## stishovite (SiO2) in No. 136
PBE0@PBE results
theoretical band gap: 7.91 eV
measured: optical gap 8.75 eV (single crystal, 290 K, optical absorption threshold)

## O3-NaScO2 in R-3m, +4.5% biaxial strain in the (0001) plane
rSCAN results
theoretical band gap: 4.43 eV